CHGNet 0.3.0 (machine-learned potential) run on Cu2CrGeSe4 (I-42m), -1.5% biaxial strain in the (001) plane finished: volume = 22.6 Å³ per atom
rev-vdW-DF2 run on LiCu3 (Pm-3m), on the lattice of AuCu3 (remark: doubtful) finished: mean Fermi velocity = 8.113 10⁵ m/s
r2SCAN+D3(BJ) run on VOBr3 (No. 39) finished: lattice constant a = 8.357 Å, lattice constant b = 11.38 Å, lattice constant c = 6.530 Å, density = 3.281 g/cm³, mean distance to the nearest neighbour = 2.000 Å
HSE12s run on KHgF3 (No. 221) finished: bulk modulus = 60 GPa
PBEsol run on TiV3Si2C6 (No. 156) (remark: doubtful: the average over energy may be far from the value at the Fermi level itself, and can even change the other way) finished: density of states within about 0.4 eV of the Fermi level = 0.424 states/eV per atom
PET-OMat-S+D3(BJ) (machine-learned potential) run on Ag2SiSe3 (No. 9) finished: energy of formation = -0.23 eV per atom
rev-vdW-DF2 run on Sn3VS2Se6 (No. 156) finished: net moment = 0.10 μB per atom
PBEsol run on FeCo6Pt7 (C2/m), +1% biaxial strain in the (001) plane finished: density of states within about 0.4 eV of the Fermi level = 1.129 states/eV per atom, spin polarisation near the Fermi level = -53.69 %, largest spin moment on one atom = 2.934 μB, energy relative to the unstrained cell = 3.002 meV/atom, mean in-plane stress, positive in tension = 3.728 GPa
PBEsol run on Mg2MoInO6 (No. 146), +2% equibiaxial strain in (0001) finished: volume = 11.3 Å³ per atom
r²SCAN run on Ti3SnO8 (No. 3) finished: shortest distance from Ti to its first shell of neighbours = 1.861 Å, longest distance from Ti to its first shell of neighbours = 2.151 Å
r²SCAN run on NbTa2Fe3 (No. 123) finished: elastic constant C13 = 140.2 GPa, elastic constant C33 = 314.4 GPa, elastic constant C44 = 70.32 GPa, largest spin moment on one atom = 1.699 μB, Poisson's ratio (Hill average) = 0.330, longitudinal speed of sound in a polycrystal = 5.011 km/s
PBEsol run on Nb2PtNiCu2Al2 (No. 115) finished: bulk modulus = 189 GPa
PBEsol run on BaMg2La (No. 225) finished: density of states within about 0.2 eV of the Fermi level = 1.095 states/eV per atom, mean Fermi velocity = 3.221 10⁵ m/s
N12 run on MoB4 (Immm) finished: energy of formation = -0.27 eV per atom
PBEsol run on SnSi5N8 (No. 216) finished: hole mass (harmonic mean over directions) = 0.868 m_e, shear modulus (Hill average) = 184.1 GPa, Young's modulus (Hill average) = 451.6 GPa, elastic constant C11 = 425.1 GPa, elastic constant C12 = 200.6 GPa
MACE-MPA-0 (machine-learned potential) run on Hg8SeTe7 (Pmm2) (remark: without LO-TO splitting) finished: top optical phonon = 137 cm⁻¹
HSE12 run on NbSe2Cl2, sheet, uniaxial strain of -1% in the sheet plane, transverse to the shortest primitive vector finished: calculated band gap = 2.51 eV
r²SCAN run on TaW6Ti (P4/mmm) finished: density of states within about 0.2 eV of the Fermi level = 0.557 states/eV per atom, shear modulus (Hill average) = 96.66 GPa, Young's modulus (Hill average) = 259.6 GPa, elastic constant C11 = 408.1 GPa, elastic constant C12 = 224.1 GPa, elastic constant C13 = 196.4 GPa
GAM run on PtSn2Ta2S10 (P-3m1), on the lattice of PtSn2V2S10 finished: density of states within about 0.4 eV of the Fermi level = 0.242 states/eV per atom
r²SCAN run on YNiAl3 (Pnma), +0.75% uniaxial strain along [010] finished: lattice constant a = 8.106 Å, lattice constant b = 4.056 Å, lattice constant c = 10.58 Å, density = 4.365 g/cm³, mean distance to the nearest neighbour = 2.523 Å, shortest distance from Y to its first shell of neighbours = 3.022 Å [measured: YNiAl3 (Pnma): a = 8.153 Å (polycrystal, X-ray powder diffraction, on the paper's own axes)]
MS0 run on Hf6Co4Cu5Au (No. 38), -2.4% [001] uniaxial strain finished: density of states within about 0.4 eV of the Fermi level = 0.729 states/eV per atom
PET-OMat-S (machine-learned potential) run on Sr2ErPt4Al3 (No. 115) finished: shear modulus (Hill average) = 23.48 GPa, Young's modulus (Hill average) = 64.33 GPa, elastic constant C11 = 111.7 GPa, elastic constant C12 = 57.90 GPa, elastic constant C13 = 70.73 GPa, elastic constant C33 = 125.8 GPa
r²SCAN run on Sr2MgPd4Sb3 (No. 115), +2.4% equibiaxial strain in (100) finished: lattice constant c = 11.08 Å, density = 7.010 g/cm³, mean distance to the nearest neighbour = 2.832 Å, shortest distance from Pd to its first shell of neighbours = 2.666 Å, longest distance from Pd to its first shell of neighbours = 2.746 Å, strain normal to the (100) plane = -1.925 %
DD-r2SCANH run on Pb2HgSnS4 (No. 166) finished: calculated band gap = 0.66 eV
r²SCAN run on Zr4N2O5 (No. 108), -1% equibiaxial strain in (110) finished: volume = 11.8 Å³ per atom
r2SCAN+SOC run on RuPtAgAl (No. 216) (remark: doubtful: the average over energy may be far from the value at the Fermi level itself, and can even change the other way) finished: density of states within about 0.2 eV of the Fermi level = 0.871 states/eV per atom
BEEF-vdW run on FePt5 (P4/mmm) finished: volume = 15.4 Å³ per atom
SevenNet-0 (machine-learned potential) run on Ga4Al2PSb5 (No. 156) finished: elastic constant C44 = 16.52 GPa, Poisson's ratio (Hill average) = 0.330, Vickers hardness (empirical estimate) = 2.745 GPa, longitudinal speed of sound in a polycrystal = 3.883 km/s, transverse speed of sound in a polycrystal = 1.955 km/s, elastic Debye temperature = 214.2 K
r²SCAN run on V3Al (No. 123) finished: density = 5.463 g/cm³, mean distance to the nearest neighbour = 2.617 Å, lattice constant a = 4.094 Å, lattice constant c = 3.261 Å, shortest distance from V to another atom = 2.617 Å
r2SCAN+D3(BJ) run on C24H15F6O8PSe8 (No. 2) finished: energy of formation = -0.44 eV per atom
PBEsol run on Y3Ga2SnGe (No. 8) finished: volume = 22.6 Å³ per atom
EAM (force field) run on Co3PtPdNi7 (No. 47) finished: shear modulus (Hill average) = 66.08 GPa, Young's modulus (Hill average) = 176.7 GPa, Poisson's ratio (Hill average) = 0.337, longitudinal speed of sound in a polycrystal = 5.033 km/s, transverse speed of sound in a polycrystal = 2.495 km/s, elastic Debye temperature = 368.4 K